PET-OMat-S (machine-learned potential) predicts that the Co-Ag-Ir compound Co₆AgIr (P-3m1, #164) (superlattice period 2 + 2) has a volume of 12.3 Å³ per atom. MACE-MPA-0+D3(BJ) (machine-learned potential) gives KNaLi₂Te₂ (potassium sodium lithium telluride) (Pmma, #51) (superlattice period 1 + 1) a volume of 25.8 Å³ per atom. DFT-PBEsol predicts that the Ni-Ag-Cu compound NiAgCu₂ (P4/mmm, #123) has a volume of 12.4 Å³ per atom. DFT-PBE predicts that PtPdSiGe (Pmc2₁, #26) (superlattice period 1 + 1) has a volume of 16.0 Å³ per atom. EAM (force field) gives the Ag-Pt compound AgPt (Pmmn, #59) (superlattice period 4 + 4) a volume of 15.8 Å³ per atom. DFT-PBEsol predicts that Cs2CdPbBr3Cl3 (R-3m) (2 + 2 superlattice) has a volume of 34.0 Å³ per atom. DFT-PBEsol predicts that rock-salt magnesium selenide (Fm-3m, #225) has a volume of 20.6 Å³ per atom. MACE-MPA-0 (machine-learned potential) gives the Mn-Cu-Sn compound Mn₃Cu₃Sn₂ (P-6m2, #187) (superlattice period 1 + 1) a volume of 15.0 Å³ per atom. DFT-r2SCAN gives CsSnClBr₂ (P4/mmm, #123) a volume of 38.0 Å³ per atom. DFT-PBEsol predicts that HfZrTi2Si2Ge2 (Pm) (1 + 1 superlattice) has a volume of 16.3 Å³ per atom. DFT-PBEsol predicts that TaNb₅C₆ (tantalum niobium carbide) (P-62m, #189) has a volume of 11.0 Å³ per atom. PET-OMat-S (machine-learned potential) gives L10 AgPd (P4/mmm) (1 + 1 superlattice) a volume of 16.5 Å³ per atom. PET-OMat-S (machine-learned potential) predicts that In₄AlGaSb₆ (indium aluminum gallium antimonide) (P3m1, #156) (superlattice period 1 + 1) has a volume of 34.4 Å³ per atom. DFT-r2SCAN predicts that ZnGeAsP (I2₁2₁2₁, #24) (superlattice period 1 + 1) has a volume of 21.2 Å³ per atom. DFT-PBEsol gives Ti₂NbVSi₃Pd (Pmm2, #25) (superlattice period 1 + 1) a volume of 14.1 Å³ per atom. DFT-PBEsol predicts that cubic AlLaO₃ (Pm-3m, #221) has a volume of 10.7 Å³ per atom. Experiment gives it a volume of 11.11 Å³/atom (diffraction).